Calculated properties

* In1 Rh2 Sn1 [I4/mmm, no. 139]: MACE-MPA-0 (machine-learned potential) (remark: doubtful: it relaxed to a cell whose proportions differ from the given one's by over 8%) atomic volume 17.2 A^3/atom
* Bi5 O12 Sc2 Y1 [P1, no. 1]: HSE median optical transition energy E_med 7.270 eV
* Mo5 V2 [C2/m, no. 12]: GGA-PBEsol atomic volume 14.6 A^3/atom
* AuCo<sub>2</sub>Te<sub>4</sub> [I4<sub>1</sub>/amd], neutral antisite Te on the Au sublattice, 28-atom host supercell: GGA-PBEsol near-Fermi-level density of states (DOS, window half-width ≈ 0.4 eV) 0.453 states/eV per atom
* Cu1 La2 Si1 [R3m, no. 160]: GGA-PBEsol Debye temperature from elastic constants 252.8 K
* Mo7 W5 [P2/m, no. 10], vanadium substituting for molybdenum (site 4 of 4), 1 in 14: GGA-PBEsol substitution energy -0.47 eV
* Co2 Fe2 Ni1(11-20) surface [R3m, no. 160], 7.4 Å film: GGA-PBEsol work function φ 4.33 eV
* K1 Tl1(10-10) surface [P6₃/mmc, no. 194], 13.9 Å film: r²SCAN mean nearest-neighbour (NN) spacing 3.397 Å, film thickness t from the outermost nuclear positions 12.65 Å, smallest interatomic separation 3.095 Å
* GeO₂ (germanium oxide) [C2/m, no. 12], (001)-oriented surface, 19.6 Å film: HISS computed energy gap 5.61 eV [experiment: bulk GeO2 (rutile, P42/mnm): band gap = 4.6 eV (single crystal, spectroscopic ellipsometry)]
* Ti3Ni2 [P4/mmm], (110) surface, 6.3 Å film: HSE (remark: doubtful: it includes the strain energy of another functional's geometry) surface energy per unit area 1.76 J m⁻²
* MnAgIn2Se3S [Cm]: GGA-PBEsol formation energy from the elements -0.33 eV per atom
* WCo8 [I4/mmm]: HSEsol computed energy gap 0.00 eV
* Nb3V8Mo [P3m1]: TM near-Fermi-level density of states (DOS, window half-width ≈ 0.4 eV) 0.888 states/eV per atom
* Sn3S5Se [P31m], sheet, 2 layers: LDA (remark: doubtful) E_vac − E_VBM 6.49 eV
* Cu1 Mg7 Si4 [P-1, no. 2], close pair: mBEEF near-Fermi-level density of states (DOS, window half-width ≈ 0.4 eV) 0.243 states/eV per atom
* Au1 Ni1 Pd1 Ta1 [F222, no. 22]: SevenNet-0 (machine-learned potential) (remark: doubtful: it relaxed to a cell whose proportions differ from the given one's by over 8%) Debye temperature from elastic constants 224.8 K